Simulation summary

alpha-GaLiO<sub>2</sub> [R-3m] by PBE -> lattice constant a 2.947 Å, lattice constant c 14.62 Å, density 4.923 g/cm³, mean distance to the nearest neighbour 2.060 Å, mean distance from Ga to its 6 nearest neighbours 2.024 Å; vs expt.: a = 2.911, c = 14.466 Å (powder); GaLiO2 (phase not stated): density = 4187 kg/m³ (single crystal, orthorhombic 2mm)
chalcopyrite-type Sb<sub>2</sub>SnZn by PBEsol -> lattice constant a 6.277 Å, lattice constant c 12.62 Å, density 5.713 g/cm³, mean distance to the nearest neighbour 2.676 Å, shortest distance between two atoms 2.625 Å; vs expt.: a = 6.273, c = 12.546 Å (chalcopyrite, 298 K), density = 5.752 g/cm³ (chalcopyrite, X-ray)
zinc-blende GeSi [F-43m] by r2SCAN -> lattice constant a 5.544 Å
MnPtGa [P63/mmc] by PBEsol -> lattice constant a 4.295 Å, lattice constant c 5.334 Å; vs expt.: a = 4.328, c = 5.576 Å (diffraction)
Ru, slab cut parallel to the (111) plane, with a thickness of about 11 Å by PBEsol -> lattice constant a 2.665 Å, mean distance to the nearest neighbour 2.600 Å, height between the outermost atoms 8.544 Å
MgO<sub>3</sub>Si [C2/m] by PBE -> lattice constant a 10.79 Å, lattice constant b 2.829 Å, lattice constant c 6.379 Å
3R-NbS<sub>2</sub>, Sb substituting for Nb, 8.33% Sb substitution by r²SCAN+D3(BJ) -> lattice constant a 3.352 Å, lattice constant c 18.18 Å, mean distance from the doped site to its 6 nearest neighbours 2.599 Å, change in volume per atom 1.516 %
GeMgO<sub>4</sub>Zn [Imma], Au substituting for Zn, 1 of 4 replaced by r2SCAN -> lattice constant a 5.832 Å, lattice constant b 5.924 Å, lattice constant c 8.547 Å, mean distance from the doped site to its 6 nearest neighbours 2.267 Å, change in volume per atom 3.433 %
AlInGa2Sb4 [Pm], Te substituting for Sb (next to 2 Al, 1 Ga and 1 In), 12.5% Te by PBE -> lattice constant a 6.369 Å, lattice constant b 4.492 Å, lattice constant c 9.054 Å, mean distance from the doped site to its 4 nearest neighbours 2.854 Å, change in volume per atom 2.361 %
scheelite-type CrO<sub>4</sub>Y by PBE -> lattice constant a 5.039 Å, lattice constant c 11.33 Å; vs expt.: a = 5, c = 11.259 Å (synchrotron powder XRD)
TaNb6C7 [R-3m], Bi substituting for Nb (site 1 of 3), 5.56% Bi by PBE -> lattice constant a 3.192 Å, lattice constant c 54.79 Å, mean distance from the doped site to its 6 nearest neighbours 2.373 Å, change in volume per atom 2.149 %
rhombohedral GeSe [R3m] by rev-vdW-DF2 -> lattice constant a 3.962 Å, lattice constant c 10.20 Å; vs expt.: c = 10.01 Å (powder XRD)
Cd<sub>2</sub>SeTe [Pmn2<sub>1</sub>], Bi substituting for Te, 12.5% Bi substitution by r2SCAN -> lattice constant a 4.411 Å, lattice constant b 7.872 Å, lattice constant c 7.384 Å, mean distance from the doped site to its 4 nearest neighbours 2.869 Å, change in volume per atom 0.266 %
Si<sub>4</sub>TaTi<sub>3</sub> [Pmmm] by r2SCAN -> lattice constant a 3.578 Å, lattice constant b 4.398 Å, lattice constant c 7.537 Å
In2GaSe3 [Cm] by PBE+D3(BJ) -> lattice constant a 20.52 Å, lattice constant b 3.941 Å, lattice constant c 8.518 Å, density 5.371 g/cm³, mean distance to the nearest neighbour 2.580 Å, β of the conventional cell 105.7 °
InPS<sub>4</sub> [I-4] by PBEsol -> lattice constant a 5.649 Å, lattice constant c 8.962 Å; vs expt.: a = 5.623 Å (tetragonal)
Nb [Im-3m] by PBE -> lattice constant a 3.303 Å, density 8.565 g/cm³, mean distance to the nearest neighbour 2.860 Å, shortest distance between two atoms 2.860 Å; vs expt.: a = 3.29 Å (bcc), density = 8.57 g/cm³ (cubic, 298 K)
orthorhombic GePd by PBEsol -> lattice constant a 5.708 Å, lattice constant b 3.579 Å, lattice constant c 6.196 Å, density 9.394 g/cm³, mean distance to the nearest neighbour 2.483 Å, shortest distance between two atoms 2.483 Å; vs expt.: a = 5.782, b = 3.481, c = 6.259 Å (diffraction, on the paper's own axes)
stannite-type Cu<sub>2</sub>HgSiTe<sub>4</sub>, Al substituting for Si, 1 of 4 replaced by PBEsol -> lattice constant a 6.095 Å, lattice constant c 11.91 Å, mean distance from the doped site to its 4 nearest neighbours 2.618 Å, change in volume per atom 0.703 %
CdAs2 [I4122] by PBEsol -> lattice constant a 7.958 Å, lattice constant c 4.674 Å; vs expt.: a = 7.954, c = 4.678 Å
MoSe<sub>4</sub>Ti [P-6m2] by PBE+D3(BJ) -> lattice constant a 3.357 Å, lattice constant c 12.47 Å
AlAs<sub>5</sub>B<sub>4</sub> [R3m] by PBEsol -> lattice constant a 3.473 Å, lattice constant c 43.79 Å, density 4.846 g/cm³, mean distance to the nearest neighbour 2.101 Å, shortest distance between two atoms 2.068 Å
Mn2NiCuSb2 [P-4m2] by PBEsol -> lattice constant a 4.173 Å, lattice constant c 5.921 Å, density 7.658 g/cm³, mean distance to the nearest neighbour 2.543 Å, mean distance from Ni to its 8 nearest neighbours 2.535 Å
Al<sub>3</sub>InP<sub>4</sub> [P3m1] by PBE -> lattice constant a 3.963 Å, lattice constant c 13.04 Å, density 2.993 g/cm³, mean distance to the nearest neighbour 2.406 Å, shortest distance between two atoms 2.379 Å
Ba<sub>3</sub>Bi<sub>2</sub>Sr [Immm] by PBE -> lattice constant a 5.303 Å, lattice constant b 5.342 Å, lattice constant c 18.96 Å, density 5.673 g/cm³, mean distance to the nearest neighbour 3.614 Å, shortest distance between two atoms 3.589 Å
MoTi [Pm-3m] by PBEsol -> lattice constant a 3.125 Å, density 7.824 g/cm³, mean distance to the nearest neighbour 2.706 Å, shortest distance between two atoms 2.706 Å
FePd [P6<sub>3</sub>/mmc] by PBEsol -> lattice constant a 2.683 Å, lattice constant c 8.503 Å, density 10.16 g/cm³, mean distance to the nearest neighbour 2.630 Å, shortest distance between two atoms 2.630 Å
SnSi2CGe2 [P1], N substituting for C (3-fold site), 1 in 6 by r2SCAN -> lattice constant a 3.694 Å, lattice constant b 7.705 Å, lattice constant c 8.502 Å, mean distance from the doped site to its 3 nearest neighbours 1.893 Å, change in volume per atom 0.008 %
O<sub>4</sub>SiZn<sub>2</sub> phase II, In substituting for Si, 1 of 4 replaced by PBEsol -> lattice constant a 7.053 Å, lattice constant c 6.675 Å, mean distance from the doped site to its 4 nearest neighbours 2.028 Å, change in volume per atom 4.809 %
α-MgCl2 [R-3m], Se substituting for Cl, under +2% of biaxial strain in the (0001) plane, 12.5% Se by PBE+D3(BJ) -> lattice constant a 3.689 Å, lattice constant c 17.07 Å, mean distance from the doped site to its 3 nearest neighbours 2.629 Å, change in volume per atom -1.583 %
CuLi<sub>2</sub>Sn [F-43m], Ni substituting for Cu, 25% Ni substitution by r2SCAN -> lattice constant a 6.218 Å, change in volume per atom -1.534 %
HfN [I4/mmm] by PBE -> lattice constant a 3.207 Å, lattice constant c 4.532 Å, density 13.72 g/cm³, mean distance to the nearest neighbour 2.266 Å, mean distance from Hf to its 6 nearest neighbours 2.267 Å; vs expt.: HfN (cubic, Fm-3m): density = 13.94 g/cm³ (theoretical density)